1. AlC4CrTa6 in P-6m2, neutral tantalum monovacancy (VTa) (site 1 of 3), supercell of 48 atoms: DFT-PBEsol density of states within about 0.4 eV of the Fermi level 0.403 states/eV per atom
2. Bi2NTi6 in P-3m1, neutral oxygen interstitial (O_{i}), supercell of 27 atoms: r2SCAN+D3(BJ) density of states within about 0.4 eV of the Fermi level 0.936 states/eV per atom
3. (100) ClSbSr4Te2 surface in I4/mmm, 6.5 Å thick: DFT-PBEsol surface energy 0.33 J/m²
4. Ag3KS3SeZr in R3m: DFT-PBEsol bulk modulus 31 GPa
5. Ti in P6/mmm, substitutional lithium (LiTi) (14-fold site), 11.1% Li doping: DFT (LDA) density of states within about 0.4 eV of the Fermi level 1.116 states/eV per atom
6. TaMo5Mn2Ru4 in I4mm: DFT (r2SCAN) formation energy 0.16 eV per atom
7. (100) HgSe surface in Pmmn, 4.3 Å thick: HISS+SOC computed band gap 2.39 eV; vs expt.: bulk HgSe (F-43m): band gap 0.0 eV (zero-gap material)
8. Ge5Si in P21, neutral Ge vacancy (site 4 of 5), 24-atom cell: hybrid DFT (HSE06) computed gap between filled and empty levels 0.000 eV
9. (100) BiPd4Pt4 surface in I4/mmm, 16.9 Å thick: HISS density of states within about 0.2 eV of the Fermi level 0.574 states/eV per atom
10. CuGaMn in P6_3/mmc: SevenNet-0 (machine-learned potential) formation energy -0.07 eV per atom
11. Ga4InN2P2Sb in Cm: DFT-PBEsol energy of mixing from InGa4P4Sb and InGa4N4Sb in the Cm structure 42.39 meV/atom
12. GePtZr in P6_3mc: SevenNet-0 (machine-learned potential) shear modulus (Hill average) 22.64 GPa, Young's modulus (Hill average) 64.06 GPa, elastic constant C11 181.0 GPa, elastic constant C12 152.9 GPa, elastic constant C13 100.1 GPa, elastic constant C33 122.8 GPa
13. wolframite-type MgWO4 in P2/c, Au substituting for Mg, 1 in 4: r2SCAN+rVV10 computed widest gap near the Fermi level 1.135 eV, computed gap between filled and empty levels 0.000 eV; vs expt.: undoped MgWO4 (wolframite, monoclinic, P2/c): band gap 4.06 eV
14. rutile SnO2 in P42/mnm, As substituting for Sn, 1 in 8: DFT-PBEsol substitution energy 2.48 eV
15. (100) Mo2Nb3W surface in Cmmm, 4.5 Å thick: DFT-PBEsol (remark: doubtful: the cells may differ in a second way, such as a distortion that only some of them made, so their differences needn't come from the stated change) surface energy 2.86 J/m²
16. AlCo2Ti, thin (100)-oriented layer, with a thickness of about 9 Å, orientation given in the ordered crystal's own axes: MS0 (remark: doubtful: the cells may be in different spin or electronic states, so their differences needn't come from the stated change) density of states within about 0.2 eV of the Fermi level 0.897 states/eV per atom